DFT-r2SCAN run on rhombohedral MgInAlO4 (space group R3m), +1% axial strain in the [0001] direction finished: unit-cell parameter a = 3.271 Å, c lattice constant = 25.36 Å, crystallographic density Dx = 4.879 g/cc, average nearest-neighbour interatomic distance = 1.945 Å, shortest center-to-vertex distance in the Al coordination polyhedron = 1.864 Å, first-shell Al bond distance (max.) = 1.889 Å
DFT-HSE06 run on hexagonal Nb4B2SnTe (space group P-6m2) finished: cell volume per atom = 16.4 Å³ per atom
DFT-PBEsol run on AuInTe4 (space group C2/m), -1.5% biaxial strain in the (001) plane finished: cell volume per atom = 27.0 Å³ per atom
DFT-HSE06 run on orthorhombic AgInAu2 (space group Pmm2) finished: formation energy per atom = -0.11 eV/atom
DFT-r2SCAN run on Ta4CoCuAl4 (space group Amm2) finished: formation energy per atom = -0.26 eV/atom
DFT-PBEsol run on tetragonal WRh3 (space group I4/mmm), at p = 5 GPa finished: lowest ω_opt(Γ) (< 0 if imaginary) = 132.8 cm^-1
DFT-r2SCAN run on rhombohedral La6MoO12 (space group R-3), at p = 6 GPa finished: ΔV/V0 = -4.101 %
HSEsol run on orthorhombic TaW2Cr (space group Imm2) finished: cell volume per atom = 14.9 Å³ per atom
DFT-HSE06 run on triclinic RbInBr6 (space group P1) finished: ΘD (elastic) = 59.66 K
DFT-HSE06 run on tetragonal LaCo2Ga2B (space group P4/mmm) finished: C13 = 54.61 GPa, C33 = 205.1 GPa, C44 = 84.18 GPa, maximum spin magnetic moment on a single atom = 1.397 μ_B, VRH Poisson's ratio = 0.212, aggregate compressional wave velocity VP = 5.538 km/s
DFT-PBEsol run on hexagonal W3TiC4 (space group P-6m2) (remark: doubtful: two programs disagree under PBEsol) finished: near-Fermi-level density of states (DOS, window half-width ≈ 0.2 eV) = 0.358 states/eV per atom, maximum spin magnetic moment on a single atom = 0.321 μ_B
r²SCAN+SOC run on α-NaFeO2 (space group R-3m) (remark: not the ground state) finished: magnetic moment per atom = 1.25 Bohr magnetons per atom; vs observed: saturation moment per atom = 1.25 μB (in a saturating field, pulsed-field magnetization to 25 T)
rev-vdW-DF2 run on Re2S2TeSe (space group Imm2) finished: cell volume per atom = 20.4 Å³ per atom
r²SCAN+D3(BJ) run on trigonal K2ThBr6 (space group P-31m), +2% axial strain in the [11-20] direction finished: cell volume per atom = 40.1 Å³ per atom
PET-OMat-S (machine-learned potential) run on orthorhombic CrPd4Au (space group Pmmm) finished: ω_max(Γ) of the simulation cell = 207.5 cm^-1
AM05 run on C3Si11 (space group R3m) (remark: doubtful: it includes the strain energy of another functional's geometry) finished: formation energy per atom = 0.29 eV/atom